Simulation summary

Within PBEsol, the (100) surface of TaWMo₄ [Cmmm] (8.9 Å thin film) is found to have a theoretical energy band gap of 0.00 eV.
Within HSE06, the (001) surface of MgZr₃ [Pmmn] (11.0 Å thin film) is found to have a density of states within about 0.2 eV of the Fermi energy of 0.608 states/eV per atom.
Within r²SCAN, Ba₃SrRhAu [Pmm2] is found to have a D_calc of 5.863 g cm⁻³, an average nearest-neighbour interatomic distance of 3.215 Å, a cell length a of 5.313 Å, a lattice parameter b of 5.501 Å, a c lattice constant of 7.748 Å and an average nearest-neighbor distance around Sr (CN = 10) of 3.634 Å.
Within PBEsol, a B dopant on a Ge site (B_Ge) (4-fold site) in Ge₃N₄ [I4₁/amd] (1 of 12 replaced) is found to have a substitutional energy of 1.97 eV.
A neutral I vacancy (site 1 of 2) in I [P2/c] (32-atom cell) was studied in rVV10, where its average outward displacement of the defect's nearest neighbors equals -0.090 Å and its maximum displacement of a host atom from its unrelaxed position equals 0.280 Å.
Ca₂Ag₆Zn [P3̄m1] was studied in r2SCAN+D3(BJ)-ATM, where its ΔEf equals -0.19 eV/atom.
The (001) surface of HfFe₄Ge₆ [I4̄2m] (4.3 Å thin film) was studied in r²SCAN, where its γ_surf equals 1.12 J/m2.
Sr₂HfPbO₆ [P2₁/c] was studied in PBEsol, where its ΔEf equals -2.61 eV/atom.
The (111) surface of Rb₂ReCl₆ [Fm3̄m] (17.2 Å thin film) was studied in r²SCAN (remark: not the ground state), where its highest spin moment of any atom equals 2.065 μB.
A15 V3Au [Pm-3n] was studied in PBEsol, where its density of states within about 0.4 eV of the Fermi energy equals 1.398 states/eV per atom.
The (001) surface of SrMgSn [Pnma] (17.5 Å film) was studied in LDA (remark: doubtful: it includes the strain energy of another functional's geometry), where its γ_surf equals 0.81 J/m2.
The (110) surface of MgAg₂Cu [Fm3̄m] (4.4 Å thin film) was studied in r²SCAN (remark: doubtful), where its density of states within about 0.2 eV of the Fermi energy equals 0.377 states/eV per atom.
Within TM, a neutral missing O atom (V_O) (next to 2 Mg and 4 Zn) in MgZn₃O₄ [I4/mmm] (periodic cell with 40 atoms) is found to have a theoretical widest band gap in the vicinity of the Fermi level of 1.477 eV and a theoretical E_LUMO − E_HOMO of 1.477 eV. When Mg0.25Zn0.75O (alloy, wurtzite, P63mc) is measured, the band gap is 3.8 eV (film, 300 K, optical absorption).
Within mBEEF, a Sc dopant on a Cr site (Sc_Cr) in Ba₂CrNbO₆ [Fm3̄m] (1 of 4 replaced) (remark: not the ground state) is found to have a cell spin magnetic moment of 9 μB and a highest spin moment of any atom of 2.849 μB.
Within PBEsol, the (101) surface of Ti5Co3Al2 [P4/mmm] (11.3 Å film) is found to have a γ_surf of 2.37 J/m2.
The (001) surface of ZrMoSi [Pnma] (4.1 Å thin film) was studied in optB88-vdW (remark: doubtful: it includes the strain energy of another functional's geometry), where its γ_surf equals 2.50 J/m2.
Within PBEsol, the (010) surface of SbAlTe3 [P21/m] (4.0 Å film) is found to have an electron affinity χ of 3.84 eV.
Within PBEsol, the (100) surface of In₄GaAsSb₄ [Imm2] (9.0 Å thin film) is found to have an E_vac − E_VBM of 4.57 eV.
Within HSEsol, HfFe2B2 [I4/mmm] is found to have a highest spin moment of any atom of 2.570 μB.
A neutral Pd vacancy in CaY2Pd [P4/mmm] (32-atom cell) was studied in HSE06, where its density of states within about 0.4 eV of the Fermi energy equals 0.773 states/eV per atom.
Within r2SCAN+D3(BJ)-ATM, the (110) surface of SrCu₃Ge₂ [C2/m] (3.9 Å thin film) is found to have a density of states within about 0.2 eV of the Fermi energy of 0.515 states/eV per atom.
Within r2SCAN+rVV10, Mo2S2SeTe [R3m] is found to have a ΔEf of -0.76 eV/atom.
A Nb dopant on a Si site (Nb_Si) in CuSiO₃ [Pmma] (25% Nb doping) was studied in r2SCAN+rVV10 (remark: not the ground state), where its cell length a equals 7.865 Å, its lattice parameter b equals 2.952 Å, its c lattice constant equals 4.925 Å, its average distance from the impurity site to the 4 nearest atoms equals 1.851 Å and its change in average atomic volume equals 2.051 %.
A neutral Sc-on-Ag antisite (Sc_Ag) (14-fold site) in Sc₅Ag₄Al [P4/mmm] (periodic cell with 40 atoms) was studied in r2SCAN+D3(BJ), where its density of states within about 0.4 eV of the Fermi energy equals 0.882 states/eV per atom.